First-principles data

When an Oᵢ⁰ center in cotunnite-type CaF₂ (calculated in a cell of 24 atoms) is calculated with HSE06@PBE, the computed largest E_g near the Fermi energy is 6.761 eV and the computed gap between the highest occupied and lowest unoccupied levels is 6.761 eV. Measurements on undoped CaF2 (Fm-3m) find a band gap of 11.92 eV.

When ZB GaAs is calculated with PBE+U, the computed largest E_g near the Fermi energy is 0.459 eV and the computed gap between the highest occupied and lowest unoccupied levels is 0.459 eV. In experiments on GaAs (F-43m), the band gap is 1.42 eV (zincblende, 300 K, spectroscopic ellipsometry).

We ran AM05 on MgZnO2 in R3m (under +3% of biaxial strain in the (0001) plane ({111} on the underlying cubic axes)) and found that its computed largest E_g near the Fermi energy is 1.645 eV and its computed gap between the highest occupied and lowest unoccupied levels is 1.645 eV. When MgZnO2 (alloy, P63mc) is measured, the band gap is 4.5 eV (film).

We ran HSE06 on ZnCr2O2Se2 in Cm and found that its computed largest E_g near the Fermi energy is 1.445 eV, its computed gap between the highest occupied and lowest unoccupied levels is 1.445 eV and its maximum local spin moment is 2.648 μ_B.

When a Bi_Sb center in Al₂Ga₄As₅Sb in Pm (1-in-4 replacement) is calculated with HSE06, the computed largest E_g near the Fermi energy is 0.907 eV and the computed gap between the highest occupied and lowest unoccupied levels is 0.907 eV.

When a Sn_Al center (site 2 of 3) in akdalaite (HAl₅O₈) (1-in-10 replacement) is calculated with PBE, the computed largest E_g near the Fermi energy is 2.891 eV and the computed gap between the highest occupied and lowest unoccupied levels is 0.000 eV.

When a v_Ga⁰ center (site 2 of 3) in Al₂Ga₃As₅ in R3m (calculated in a cell of 40 atoms) is calculated with PBEsol+D3, the computed largest E_g near the Fermi energy is 0.440 eV and the computed gap between the highest occupied and lowest unoccupied levels is 0.000 eV. As measured, Al0.40Ga0.60As (alloy, F-43m) has a band gap of 1.92 eV (film, 296 K, band-edge photoluminescence peak energy, composition by AES).

When a neutral P-on-As antisite in InGaPAs in C222 (under -2.4% of biaxial strain in the (110) plane (on the ordered crystal's own axes), 32-atom cell) is calculated with HSE06@PBE, the computed largest E_g near the Fermi energy is 0.966 eV and the computed gap between the highest occupied and lowest unoccupied levels is 0.966 eV.